DFT results

When Fe$_{6}$In$_{5}$Pb (space group Immm) is calculated with r²SCAN, the density is 8.218 g/cm³, the mean distance to the nearest neighbour is 2.683 Å, the lattice constant a is 5.330 Å, the lattice constant b is 9.180 Å, the lattice constant c is 9.221 Å and the mean distance from In to its 6 nearest neighbours is 2.741 Å.

We ran r²SCAN on BaSrCoNiO$_{6}$ (space group F$\bar{4}$3m) and found that its net magnetic moment is 0.46 μB/atom.

We ran GGA-PBEsol on ordered Mg$_{0.75}$Hg$_{0.25}$Se (space group P$\bar{4}$3m) (ε$_{biax}$ = +0.8% in the (111) plane) and found that its calculated band gap is 1.25 eV.

We ran CHGNet 0.3.0 (machine-learned potential) on Nb2Pd (space group P4/nmm) (at 2 GPa) and found that its lowest optical phonon at the zone centre (negative if imaginary) is 70.65 cm⁻¹.

When HfSnSe$_{4}$ (space group C2/m) is calculated with rVV10, the volume is 26.7 Å³/atom.

When TiNb2V (space group F-43m) is calculated with HSE12s, the calculated band gap is 0.00 eV.

When La$_{2}$InGaO$_{6}$ (space group R$\bar{3}$) is calculated with GGA-PBEsol, the hole mass (harmonic mean over directions) is 1.470 m_e and the highest zone-centre vibration of the computed cell is 657.5 cm⁻¹.

We ran HSE on zinc-blende BP (space group F-43m) and found that its volume is 11.5 Å³/atom. Experimentally, it has a volume of 11.68 Å³/atom (diffraction).

When HfZrCoNi (space group Amm2) is calculated with SCAN+rVV10, the density of states within about 0.2 eV of the Fermi level is 0.789 states/eV per atom and the mean Fermi velocity is 2.935 10⁵ m/s.

When 9R-BaRuO3 (space group R-3m) (-3.6% uniaxial strain along [11-20]) is calculated with GGA-PBEsol, the energy relative to the unstrained cell is 8.619 meV/atom and the uniaxial stress, positive in tension is -5.786 GPa.

When BaPtZn (space group P$\bar{6}$m2) is calculated with r²SCAN, the formation energy is -0.73 eV/atom.

We ran GGA-PBEsol on ordered ZnSe$_{0.2}$Te$_{0.8}$ (space group Imm2) and found that its hole mass (harmonic mean over directions) is 0.196 m_e, its shear modulus (Hill average) is 24.92 GPa, its Young's modulus (Hill average) is 64.56 GPa, its Poisson's ratio (Hill average) is 0.295 and its longitudinal speed of sound in a polycrystal is 3.883 km/s.